{"compound": "pyrite-type SnN2", "method": "HSE06 hybrid DFT", "computed bandgap energy [eV]": 2.38}
{"compound": "Ag4Cu5", "system": "thin film exposing the (001) face, ~12 Å thick ({531} of the parent cubic lattice), outermost Ag replaced by Pt", "method": "HSE03", "computed bandgap energy [eV]": 0.00}
{"compound": "BaCaCuO3 (100)", "space_group": "C2/m", "system": "18.6 Å thick film", "method": "r²SCAN+D3(BJ)-ATM", "computed bandgap energy [eV]": 0.00}
{"compound": "MgZn4S3Te2 (11-20)", "space_group": "R3m", "system": "4.0 Å thick film", "method": "HSE03", "computed bandgap energy [eV]": 3.59}
{"compound": "D022 WNi3", "method": "r2SCAN meta-GGA", "computed bandgap energy [eV]": 0.00}
{"compound": "SbInSeTe2", "space_group": "R3m", "system": "sheet, 1 layer", "method": "PBE0@PBE", "computed bandgap energy [eV]": 1.72}
{"compound": "Cu7Al (11-20)", "space_group": "R-3m", "system": "3.9 Å thick film", "method": "r2SCAN meta-GGA", "computed bandgap energy [eV]": 0.00}
{"compound": "Ga4Al2AsSb5", "space_group": "C2", "method": "HSE12s", "computed bandgap energy [eV]": 1.20}
{"compound": "SrAu2AlSn", "space_group": "P4/nmm", "method": "r2SCAN meta-GGA", "computed bandgap energy [eV]": 0.00}
{"compound": "ErPdGa", "space_group": "Pnma", "method": "HSE06 hybrid DFT", "computed bandgap energy [eV]": 0.00}
{"compound": "pyroxene-type BiGaO3 (001)", "system": "19.8 Å thick film", "method": "EV93", "computed bandgap energy [eV]": 2.30}
{"compound": "CoPd4Al5", "space_group": "P4/mmm", "system": "(101) surface, 8.7 Å film", "method": "HSE12s", "computed bandgap energy [eV]": 0.00}
{"compound": "MgCd3Te4 (010)", "space_group": "Cm", "system": "6.9 Å thick film", "method": "HSE06 hybrid DFT", "computed bandgap energy [eV]": 2.76}
{"compound": "Hf2TaNbGe2 (001)", "space_group": "Immm", "system": "7.3 Å thick film", "method": "rev-vdW-DF2", "computed bandgap energy [eV]": 0.00}
{"compound": "Sc4PdNi2Zn", "space_group": "R-3m", "method": "HSEsol", "computed bandgap energy [eV]": 0.00}
{"compound": "Al4P3As", "space_group": "P3m1", "method": "HSE06 hybrid DFT", "computed bandgap energy [eV]": 2.44}
{"compound": "CdO (cadmium oxide)", "space_group": "Pm-3n", "system": "(111) face, 5.4 Å thick film", "experiment": "bulk CdO (Fm-3m): band gap 0.8 eV", "method": "N12", "computed bandgap energy [eV]": 1.35}
{"compound": "Ag2HfCl6", "space_group": "P-31m", "system": "freestanding sheet, 4-layer slab", "method": "r²SCAN+rVV10", "computed bandgap energy [eV]": 2.93}
{"compound": "CoNi3Cu2 (11-20)", "space_group": "P3m1", "system": "3.7 Å thick film", "method": "HSE06 hybrid DFT", "computed bandgap energy [eV]": 0.00}
{"compound": "MgScAu2", "space_group": "P6_3/mmc", "method": "HSEsol", "computed bandgap energy [eV]": 0.00}
{"compound": "CoSnO3", "space_group": "R-3", "method": "DFT (PBEsol)", "computed bandgap energy [eV]": 0.00}
{"compound": "Mg3Ga", "system": "(111) film, about 12 Å thick", "method": "DFT (PBEsol)", "computed bandgap energy [eV]": 0.00}
{"compound": "Ir3Zn (100)", "space_group": "I4/mmm", "system": "9.6 Å thick film", "method": "HSE06 hybrid DFT", "computed bandgap energy [eV]": 0.00}
{"compound": "Mg2Pt3Pd8", "space_group": "P-1", "system": "(010) surface, 17.7 Å film", "method": "DFT (PBEsol)", "computed bandgap energy [eV]": 0.00}
{"compound": "Sc4IrCu2Al (10-10)", "space_group": "R-3m", "system": "5.3 Å thick film", "method": "r2SCAN meta-GGA", "computed bandgap energy [eV]": 0.00}
{"compound": "Co4W2SiGe3", "space_group": "Amm2", "method": "DFT-LDA", "computed bandgap energy [eV]": 0.00}
{"compound": "BaMgAu2", "system": "thin film exposing the (11-20) face, film thickness ~14 Å, plane indexed on the ordered lattice", "method": "HSE06 hybrid DFT", "computed bandgap energy [eV]": 0.00}
{"compound": "Ca2Ir2In", "system": "thin film exposing the (100) face, about 10 Å thick, orientation given in the ordered crystal's axes, with strontium in place of the outermost calcium", "method": "HSE06 hybrid DFT", "computed bandgap energy [eV]": 0.00}
{"compound": "HfTaTi2Se8", "space_group": "C2/m", "system": "freestanding sheet, 1 ML", "method": "PBEsol+DMFT", "computed bandgap energy [eV]": 0.00}
{"compound": "PtNi2B", "space_group": "Cmcm", "method": "DFT-LDA", "computed bandgap energy [eV]": 0.00}
{"compound": "NbPt4Pd2", "space_group": "C2/m", "system": "(110) surface, 10.7 Å film", "method": "HSE06 hybrid DFT", "computed bandgap energy [eV]": 0.00}
{"compound": "Mn4AuC2As (11-20)", "space_group": "P-6m2", "system": "4.4 Å thick film", "method": "r2SCAN meta-GGA", "computed bandgap energy [eV]": 0.00}